Simulation summary

| Compound | Symmetry | System | expt. | Functional | Remark | Result |
|---|---|---|---|---|---|---|
| CdCs2Cl2F2 | I4/mmm | - | - | PBE+D3(BJ) | - | conduction-band effective mass 0.53 m_0 |
| NbZrHfGeO8 | Pm | - | - | r2SCAN | doubtful: it includes the strain energy of another functional's geometry | formation enthalpy -2.89 eV/atom |
| Sn2SSe | P21/m | free-standing 2D crystal, 1 layer | - | vdW-DF-cx | - | calculated E_gap 1.04 eV |
| SnAlCu6 | Pmm2 | - | - | PBE | - | DOS near E_F (about ±0.4 eV) 0.292 states/eV per atom; maximum phonon frequency at Γ (simulation cell) 277.5 cm-1 |
| B4PN3 | P-43m | - | - | GFN1-xTB (tight binding) | doubtful | conduction-band effective mass 0.52 m_0 |
| Pd4SeS7 | R3 | - | - | r2SCAN | - | formation enthalpy -0.28 eV/atom |
| RbAsO3 | Pm-3m | - | - | MACE-MPA-0 (machine-learned potential) | - | B_0 101 GPa |
| orthorhombic GeSe | - | free-standing 2D crystal, 3 layers | GeSe (Pnma): electron affinity 4.27 eV (ionisation energy less the band gap) | rev-vdW-DF2 | - | CBM depth below vacuum 3.84 eV |
| rocksalt ZrN | Fm-3m | neutral missing zirconium atom (V_Zr), 32-atom cell, Zr-rich | - | PBE | doubtful: it includes the strain energy of another functional's geometry | formation energy 2.88 eV |
| In2AlAs3 | Imm2 | (010) surface, 12.6 Å film | - | PBEsol | - | mean distance to the closest neighbouring atom 2.520 angstrom; geometric slab thickness excluding atomic radii 10.85 angstrom; shortest interatomic distance 2.462 angstrom |
| face-centered cubic Ti | - | (1 1 0) slab, 8.6 Å film | - | PBEsol | - | mean distance to the closest neighbouring atom 2.750 angstrom; geometric slab thickness excluding atomic radii 6.909 angstrom; shortest interatomic distance 2.722 angstrom |
| BiSb3S2Te4 | Cm | Mg substituting for Sb (site 3 of 3), 1 in 9 | - | PBE+D3(BJ) | doubtful | energy of substitution -1.75 eV |
| β-Si3N4 | - | (0001) slab, 7.3 Å film | bulk Si3N4 (amorphous): band gap 5.0 eV (298 K) | HSE06 | - | calculated E_gap 3.18 eV |
| V2Tl4O7 | P-3m1 | (10-10) slab, 15.8 Å film | - | PBE | - | calculated smallest direct gap 2.723 eV |
| ScTiH4 | R-3m | neutral Sc-on-Ti antisite, 24-atom cell | - | PBEsol | - | mean radial displacement of the defect's first coordination shell (positive outward) 0.079 angstrom; max. displacement of host atoms 0.080 angstrom |
| YN | - | thin (001)-oriented layer, about 7 Å thick, with Gd for the outermost Y | - | PBEsol | - | total magnetic moment per atom 2.33 μ_B/atom |